Calculated properties

- Ba2CdSe2F2 [#115], applied [100]–[001] shear of +2.4%: PBEsol lowest photon energy hν with α ≥ 10 μm⁻¹ 3.077 eV, reflectivity R(λ = 589 nm) 20.63 %, n(589 nm) 2.660, imaginary part of the refractive index at 589 nm 0.096, n(193 nm) 1.611, imaginary part of the refractive index at 193 nm 1.639
- chalcopyrite AgAlSe2 [#122], -0.8% [110] uniaxial strain: PBEsol lowest photon energy hν with α ≥ 10 μm⁻¹ 2.662 eV, reflectivity R(λ = 589 nm) 26.23 %, n(589 nm) 3.082, imaginary part of the refractive index at 589 nm 0.218, n(193 nm) 2.030, imaginary part of the refractive index at 193 nm 2.077; vs experiment: unstrained AgAlSe2 (chalcopyrite, I-42d): refractive index 2.47
- Ga4AlP2As3 [#44], +2.4% biaxial strain parallel to (010): r²SCAN lowest photon energy hν with α ≥ 10 μm⁻¹ 2.335 eV, reflectivity R(λ = 589 nm) 34.47 %, n(589 nm) 3.824, imaginary part of the refractive index at 589 nm 0.267, n(193 nm) 1.357, imaginary part of the refractive index at 193 nm 2.730
- LaYbH2O4 [#6], -0.8% biaxial strain parallel to (100): RS-DDH lowest photon energy hν with α ≥ 10 μm⁻¹ 7.178 eV, reflectivity R(λ = 589 nm) 8.408 %, n(589 nm) 1.817, imaginary part of the refractive index at 589 nm 0.000, n(193 nm) 2.121, imaginary part of the refractive index at 193 nm 0.006
- Li3AgLu4Te8 [#164]: r²SCAN lowest photon energy hν with α ≥ 10 μm⁻¹ 2.220 eV, reflectivity R(λ = 589 nm) 33.81 %, n(589 nm) 3.753, imaginary part of the refractive index at 589 nm 0.298, n(193 nm) 1.757, imaginary part of the refractive index at 193 nm 2.112
- LiSeAsS [#8], -0.5% biaxial strain parallel to (100): PBEsol lowest photon energy hν with α ≥ 10 μm⁻¹ 0.562 eV, reflectivity R(λ = 589 nm) 50.41 %, n(589 nm) 2.625, imaginary part of the refractive index at 589 nm 2.835, n(193 nm) 2.055, imaginary part of the refractive index at 193 nm 1.806
- La2ScAlO6 [#148]: MS2 lowest photon energy hν with α ≥ 10 μm⁻¹ 5.084 eV, reflectivity R(λ = 589 nm) 14.46 %, n(589 nm) 2.227, imaginary part of the refractive index at 589 nm 0.000, n(193 nm) 2.476, imaginary part of the refractive index at 193 nm 1.010
- GaBr2 [#12], pressurized to 3 GPa: DD-PBE0 lowest photon energy hν with α ≥ 10 μm⁻¹ 4.256 eV, reflectivity R(λ = 589 nm) 13.23 %, n(589 nm) 2.143, imaginary part of the refractive index at 589 nm 0.000, n(193 nm) 2.350, imaginary part of the refractive index at 193 nm 0.953
- YLuH2O2S2 [#6], +2.4% biaxial strain parallel to (001): r²SCAN lowest photon energy hν with α ≥ 10 μm⁻¹ 4.020 eV, reflectivity R(λ = 589 nm) 15.31 %, n(589 nm) 2.285, imaginary part of the refractive index at 589 nm 0.000, imaginary part of the refractive index at 193 nm 1.287
- Zn8S5Se2Te [#156], +1.5% biaxial strain parallel to (0001): PBE0 lowest photon energy hν with α ≥ 10 μm⁻¹ 4.425 eV, reflectivity R(λ = 589 nm) 17.11 %, n(589 nm) 2.411, imaginary part of the refractive index at 589 nm 0.012, n(193 nm) 3.037, imaginary part of the refractive index at 193 nm 1.308
- SrPbPBr [#25]: rVV10 lowest photon energy hν with α ≥ 10 μm⁻¹ 1.493 eV, reflectivity R(λ = 589 nm) 27.39 %, n(589 nm) 2.984, imaginary part of the refractive index at 589 nm 0.752, n(193 nm) 1.273, imaginary part of the refractive index at 193 nm 1.087
- FeGaO3 [#194]: HSE06 lowest photon energy hν with α ≥ 10 μm⁻¹ 4.137 eV, reflectivity R(λ = 589 nm) 12.74 %, n(589 nm) 2.110, imaginary part of the refractive index at 589 nm 0.000, n(193 nm) 1.976, imaginary part of the refractive index at 193 nm 1.180
- CsKSe [#129]: AM05 lowest photon energy hν with α ≥ 10 μm⁻¹ 3.119 eV, reflectivity R(λ = 589 nm) 15.29 %, n(589 nm) 2.284, imaginary part of the refractive index at 589 nm 0.007, n(193 nm) 1.020, imaginary part of the refractive index at 193 nm 0.864
- Ag2GaAsSe4 [#82]: LAK lowest photon energy hν with α ≥ 10 μm⁻¹ 1.562 eV, reflectivity R(λ = 589 nm) 31.61 %, n(589 nm) 3.277, imaginary part of the refractive index at 589 nm 0.934, n(193 nm) 1.889, imaginary part of the refractive index at 193 nm 1.816
- pyrite-type GeN2 [#205]: r²SCANh lowest photon energy hν with α ≥ 10 μm⁻¹ 4.746 eV, reflectivity R(λ = 589 nm) 18.34 %, n(589 nm) 2.498, imaginary part of the refractive index at 589 nm 0.000, n(193 nm) 3.247, imaginary part of the refractive index at 193 nm 0.537
- InSnO3 [#162], -2.4% (0001) biaxial strain, out-of-plane dimension fixed: r²SCAN lowest photon energy hν with α ≥ 10 μm⁻¹ 3.446 eV, reflectivity R(λ = 589 nm) 13.42 %, n(589 nm) 2.156, imaginary part of the refractive index at 589 nm 0.004, n(193 nm) 1.567, imaginary part of the refractive index at 193 nm 0.840
- NaTaF6 [#166]: DD-r²SCANH lowest photon energy hν with α ≥ 10 μm⁻¹ 12.61 eV, reflectivity R(λ = 589 nm) 2.148 %, n(589 nm) 1.343, imaginary part of the refractive index at 589 nm 0.000, n(193 nm) 1.386, imaginary part of the refractive index at 193 nm 0.000
- K4NaLiB2P4 [Cm], at 3 GPa: r²SCAN lowest photon energy hν with α ≥ 10 μm⁻¹ 2.634 eV, reflectivity R(λ = 589 nm) 21.29 %, n(589 nm) 2.714, imaginary part of the refractive index at 589 nm 0.000, n(193 nm) 1.835, imaginary part of the refractive index at 193 nm 1.198
- Ga2Al4P5As [#156], -1.5% biaxial strain parallel to (0001): HSE06 lowest photon energy hν with α ≥ 10 μm⁻¹ 3.863 eV, reflectivity R(λ = 589 nm) 24.00 %, n(589 nm) 2.921, imaginary part of the refractive index at 589 nm 0.000, n(193 nm) 2.282, imaginary part of the refractive index at 193 nm 2.940
- MgC2 [#136]: PBEsol lowest photon energy hν with α ≥ 10 μm⁻¹ 4.494 eV, reflectivity R(λ = 589 nm) 15.79 %, n(589 nm) 2.318, imaginary part of the refractive index at 589 nm 0.000, n(193 nm) 1.701, imaginary part of the refractive index at 193 nm 2.017
- AgSnTlS3 [Cmcm], +1.6% biaxial strain in the (001) plane: MS-B86bl lowest photon energy hν with α ≥ 10 μm⁻¹ 1.548 eV, reflectivity R(λ = 589 nm) 36.92 %, n(589 nm) 3.996, n(193 nm) 1.526, imaginary part of the refractive index at 193 nm 1.497
- α-Ga2O3 [R-3c], +2.25% shear strain between [11-20] and [1-100]: PBEsol lowest photon energy hν with α ≥ 10 μm⁻¹ 4.157 eV, reflectivity R(λ = 589 nm) 13.50 %, n(589 nm) 2.162, imaginary part of the refractive index at 589 nm 0.000, n(193 nm) 2.649, imaginary part of the refractive index at 193 nm 0.477; vs experiment: Ga2O3 (R-3c): refractive index 2.01 (film, 269 nm, at 633 nm, spectroscopic ellipsometry)
- Al2GeS [#122], pressurized to 2 GPa: r²SCAN lowest photon energy hν with α ≥ 10 μm⁻¹ 2.514 eV, reflectivity R(λ = 589 nm) 32.34 %, n(589 nm) 3.635, imaginary part of the refractive index at 589 nm 0.095, n(193 nm) 1.495, imaginary part of the refractive index at 193 nm 2.147
- Y6ScGaN8 [#10]: PBEsol lowest photon energy hν with α ≥ 10 μm⁻¹ 1.271 eV, reflectivity R(λ = 589 nm) 30.11 %, n(589 nm) 3.123, imaginary part of the refractive index at 589 nm 0.934, n(193 nm) 2.492, imaginary part of the refractive index at 193 nm 1.546
- As4GeS8 [#216], pressurized to 3 GPa: r²SCAN lowest photon energy hν with α ≥ 10 μm⁻¹ 1.871 eV, reflectivity R(λ = 589 nm) 39.34 %, n(589 nm) 4.193, imaginary part of the refractive index at 589 nm 0.824, n(193 nm) 1.679, imaginary part of the refractive index at 193 nm 2.203
- CsScSe2 [#71], pressurized to 8 GPa: PBEsol lowest photon energy hν with α ≥ 10 μm⁻¹ 2.012 eV, reflectivity R(λ = 589 nm) 27.12 %, n(589 nm) 3.061, imaginary part of the refractive index at 589 nm 0.555, n(193 nm) 1.950, imaginary part of the refractive index at 193 nm 1.262
- Mg2HgZnS4 [#8], +3% biaxial strain parallel to (010): DD-RSH-CAM lowest photon energy hν with α ≥ 10 μm⁻¹ 3.488 eV, reflectivity R(λ = 589 nm) 15.26 %, n(589 nm) 2.282, imaginary part of the refractive index at 589 nm 0.000, n(193 nm) 2.595, imaginary part of the refractive index at 193 nm 0.584
- Cs2SnH5F [#107], in the Rb2SnH5F lattice: PBEsol lowest photon energy hν with α ≥ 10 μm⁻¹ 4.347 eV, reflectivity R(λ = 589 nm) 11.45 %, n(589 nm) 2.023, imaginary part of the refractive index at 589 nm 0.000, n(193 nm) 2.011, imaginary part of the refractive index at 193 nm 1.237
- Rb2GeBr3Cl2I [Cm], Cm order with 50% unlike pairs: PBE0 lowest photon energy hν with α ≥ 10 μm⁻¹ 3.111 eV, reflectivity R(λ = 589 nm) 12.28 %, n(589 nm) 2.079, imaginary part of the refractive index at 589 nm 0.011, n(193 nm) 2.639, imaginary part of the refractive index at 193 nm 0.225
- SrPbMgH6 [#156], applied [0001]–[1-100] shear of +2.4%: SCAN0 lowest photon energy hν with α ≥ 10 μm⁻¹ 4.438 eV, reflectivity R(λ = 589 nm) 17.20 %, n(589 nm) 2.418, imaginary part of the refractive index at 589 nm 0.000, n(193 nm) 1.995, imaginary part of the refractive index at 193 nm 2.132
- AuSi6F5 [#63]: r²SCAN+D3(BJ) lowest photon energy hν with α ≥ 10 μm⁻¹ 1.044 eV, reflectivity R(λ = 589 nm) 18.13 %, n(589 nm) 1.867, imaginary part of the refractive index at 589 nm 0.950, n(193 nm) 1.901, imaginary part of the refractive index at 193 nm 1.038
- stillwellite-type BaBPO5: LC-ωPBE lowest photon energy hν with α ≥ 10 μm⁻¹ 14.38 eV, reflectivity R(λ = 589 nm) 3.855 %, n(589 nm) 1.489, imaginary part of the refractive index at 589 nm 0.000, n(193 nm) 1.528, imaginary part of the refractive index at 193 nm 0.000